Computed values

Compound; Space group; System; expt.; Method; Remark; Result
fluorite-type platinum dialuminide; Fm-3m, #225; -; -; EAM (force field); -; lowest optical phonon frequency at Γ (imaginary shown as negative) 214.8 cm-1
β-cupric pyrophosphate; -; -; -; PBEsol; -; net magnetic moment μ 0.2 μB/atom
Co-Pd-In-Bi compound Co3Pd3In2Bi2; Pmm2, #25; under biaxial strain of -1% in the (010) plane; -; PBEsol; -; theoretical energy band gap 0.0 eV
Pb2ScTaO6 (lead scandium tantalum oxide); Fm-3m, #225; in the unit cell of Pb2TlTaO6; -; r²SCAN; -; theoretical direct band gap 2.864 eV
ordered Hf0.75Zr0.25O2; P-42m, #111; -; -; MS2; doubtful; harmonic mean of the directional hole effective masses 1.215 m0
ZrN (zirconium mononitride); P6_3/mmc, #194; -; ZrN (Fm-3m): volume 11.99 Å³/atom (diffraction); AM05; -; atomic volume 12 Å3/atom
Ru-Ni-Co compound Ru2NiCo; R-3m, #166; -; -; PET-OMat-S (machine-learned potential); -; atomic volume 12 Å3/atom
In4NAs3; Amm2, #38; -; -; r²SCAN; -; electronic density of states near the Fermi level (within about 0.2 eV) 0.132 states/eV per atom
lead zinc selenide PbZnSe2; R-3m, #166; -; -; SevenNet-l3i5 (machine-learned potential); -; lowest optical phonon frequency at Γ (imaginary shown as negative) -64.63 cm-1
ordered Si0.5Ge0.5; R-3m, #166; under biaxial strain of +1% in the (0001) plane; -; GFN1-xTB (tight binding); -; "strain-induced change in total energy 2.266 meV per atom; mean in-plane stress σ_∥ (positive = tensile) 1.540 GPa"
tungsten molybdenum nitride W2MoN3; Amm2, #38; under biaxial strain of +2% in the (001) plane; -; WC; -; electronic density of states near the Fermi level (within about 0.2 eV) 0.550 states/eV per atom
Si (elemental silicon); -; -; band gap 1.11 eV (diamond, 298 K); PBE+D2; -; theoretical energy band gap 0.6 eV
Bi3SbSe3Te3; Cm, #8; under biaxial strain of +1% in the (001) plane; -; r²SCAN; -; theoretical energy band gap 0.7 eV
silver iodide Ag2I3; R-3c, #167; under an applied pressure of 4.5 GPa; -; LDA; doubtful: it relaxed to a cell whose proportions differ from the given one's by over 8%; atomic volume 27 Å3/atom
YScO3; P63/mmc; +0.8% uniaxial strain along [1-100]; -; PBE; -; mean ε_trans -0.268 %
tungsten titanium oxide WTiO4; Cmmm, #65; -; -; PBE; without LO-TO splitting; highest phonon wavenumber at q = 0 (without LO–TO splitting) 637 cm-1